Calculated properties

formula, symmetry, system, method, remark, result, measured
Zn5Se2S2Te, Imm2, -, DFT-PBEsol, -, mass density 5.100 g/cm³; nearest-neighbor distance averaged over all atoms 2.378 angstrom; cell length a 3.969 angstrom; lattice parameter b 19.83 angstrom; c lattice constant 5.599 angstrom; mean bond length at the Se site for 4-fold coordination 2.443 angstrom, -
Ba2CN2BrI, Cm, -, DFT-PBEsol, -, softest optical mode frequency at q = 0 (negative if unstable) 48.11 cm^-1; ⟨ε_∞⟩ 3.659; mean long-wavelength refractive index 1.913, -
TaPt2, Cmcm, "+1.5% uniaxial strain along [100], other dimensions held", hybrid DFT (HSE06), -, softest optical mode frequency at q = 0 (negative if unstable) 45.00 cm^-1, -
LaAgGa2, R-3m, -, PET-OMAD-S (machine-learned potential), -, formation energy per atom -0.5 eV atom⁻¹, -
Li6S2Se, I4/mmm, (001)-plane biaxial strain: +1.5%, hybrid DFT (HSE06), -, calculated minimum direct energy gap 4.401 eV, -
Ta3W2Mo, P4/mmm, -, DFT (r2SCAN), -, atomic volume 17 Å³ per atom, -
KNaSe, P4/nmm, -, DFT (r2SCAN), -, atomic volume 29 Å³ per atom, KNaSe (Pnma): volume = 28.00 Å³/atom (diffraction)
ZrGa2In, P4/mmm, -, PET-MAD-S 1.6 (machine-learned potential), without LO-TO splitting, highest phonon wavenumber at q = 0 (without LO–TO splitting) 198 cm^-1, -
wurtzite SiGe, -, -, DFT (r2SCAN), -, calculated minimum direct energy gap 0.785 eV, -
α-Cs3Sb2Cl9, P-3m1, -, hybrid DFT (HSE06), -, calculated band gap 3.1 eV, "optical gap = 2.86 eV (295 K, UV-vis absorption)"
Zn5S2Te3, Imm2, -, DFT-PBEsol, -, atomic volume 24 Å³ per atom, -
MgZrCo4, F-43m, -, DFT (r2SCAN), -, atomic volume 13 Å³ per atom, -